Calculated properties

HSE06 run on InPbIO6 (No. 149) finished: theoretical E_gap = 3.1 eV
r2SCAN run on Al3Pt2PdPr3 (No. 189) finished: V/N = 21 Å³ per atom
r2SCAN run on B2 MnNi (Pm-3m) finished: total magnetic moment per atom = 2.4 Bohr magnetons per atom
r2SCAN+rVV10 run on In3MgSc4 (No. 139), (101)-oriented surface finished: surface energy per unit area = 1.3 J m-2
r2SCAN run on Ca4GeN4 (No. 15), (100)-oriented surface finished: ionization potential = 2.8 eV
r2SCAN run on Sc2Zn3Ga3 (Pmmm) finished: bulk elastic modulus = 89 GPa
HSE06 run on Aurivillius-phase SrBi2Ta2O9 (Cmc21) finished: theoretical E_gap = 3.8 eV; vs experiment: band gap 3.94 eV (photoconductivity)
r2SCAN run on Ag2ZnSiS4 (I-4) finished: bulk elastic modulus = 68 GPa
HSE06+D3 run on GaGeTe (No. 166), temperature: 300 finished: largest eigenvalue of the κl tensor at room temperature (HSE06 + BTE) = 19.07 W/(m·K), directionally averaged lattice thermal conductivity κL of the isotopically pure crystal at room temperature from the HSE06 phonon BTE = 14.81 W/(m·K), fractional four-phonon scattering rate Γ4/Γ_tot of heat-carrying phonons at room temperature from the HSE06 Boltzmann transport equation (BTE) = 9.0 %, phonon mean free path at 50% cumulative lattice thermal conductivity at room temperature (BTE, HSE06) = 90.6 nm, HSE06 lattice thermal conductivity in the a direction at room temperature from the phonon BTE = 19.07 W/(m·K), lattice contribution to the thermal conductivity along b at room temperature (Boltzmann transport, HSE06 hybrid functional) = 19.07 W/(m·K)
r2SCAN+U run on forsterite (Mg2SiO4) (No. 62) finished: V/N = 10 Å³ per atom; vs experiment: volume 10.36 Å³/atom (295 K, diffraction)
r2SCAN+rVV10 run on CaZnS2 (Pmn21) finished: V/N = 21 Å³ per atom
r2SCAN run on Co4Fe3Si (No. 166), (0001)-oriented surface finished: surface energy per unit area = 2.6 J m-2
r2SCAN+rVV10 run on BiLa4Te7 (No. 115) finished: total magnetic moment per atom = 0.0 Bohr magnetons per atom
G0W0@r2SCAN, with spin-orbit coupling where it matters, averaged at 300 K, over all directions run on Ag3AsSe4 (No. 31) finished: ⟨me*⟩ (G₀W₀) = 0.169 m0
HSE06 run on CsPt4O8 (C2/m) finished: V/N = 19 Å³ per atom
PBEsol, with HSE06's band energies run on chalcopyrite-type ZnGeP2, carriers: holes finished: acoustic-phonon contribution to the hole resistivity, to the nearest 5% = 15 %, HSE06 valence-band density-of-states mass = 0.48 m0
HSE06 run on InPO4·H2O (No. 2) finished: theoretical smallest direct gap = 5.70 eV
HSE06 run on VTbO4 (No. 141), temperature: 300 finished: c-axis lattice thermal conductivity at room temperature from the Boltzmann transport equation with HSE06 = 9.26 W/(m·K)
r2SCAN run on CaScO4B (No. 62) finished: V/N = 12 Å³ per atom; vs experiment: volume 11.65 Å³/atom (296 K, diffraction)
Boltzmann equation in r2SCAN+rVV10, with Hg's mass set to 112.4 run on HgAg2GeTe4 (No. 82), temperature: 300, grain: 20, mass of: Hg, mass: 112.4 finished: wave-like tunneling fraction of the lattice thermal conductivity at room temperature from the Boltzmann transport equation in r2SCAN with the mass of one element altered = 22.23 %, relative weight of four-phonon processes in the scattering of heat-conducting phonons at room temperature after changing the mass of one atomic species (r2SCAN Boltzmann transport) = 33.5 %, mean free path above which phonons carry half of the heat at room temperature (Boltzmann transport equation, r²SCAN, altered mass for one element) = 6.6 nm, r2SCAN phonon thermal conductivity in the a direction at room temperature from Boltzmann transport theory with one element's mass artificially altered = 0.53 W/(m·K), b-axis lattice thermal conductivity at room temperature (BTE, r2SCAN) with the atomic mass of one element changed = 0.53 W/(m·K), κph ∥ c (300 K, phonon BTE, DFT-r2SCAN, modified mass for one element) = 0.43 W/(m·K)
r2SCAN run on MnSr2SbO6 (No. 87) finished: density = 5.97 g/cm^3, formation energy with respect to competing phases = -7 meV atom⁻¹, E_coh per atom = 5.13 eV per atom
HSE06 run on SnAu2O3 (No. 19) finished: V/N = 17 Å³ per atom
Meep, on r2SCAN with the gap of HSE06 run on Ag2SiO3 (No. 19) finished: efficiency of one zone of a flat lens at a wavelength of 365 nm = 47.4 %
HSE06 run on stannite GaZn2CuSe4 (No. 121) finished: largest eigenvalue of the κl tensor at room temperature (HSE06 + BTE) = 9.26 W/(m·K)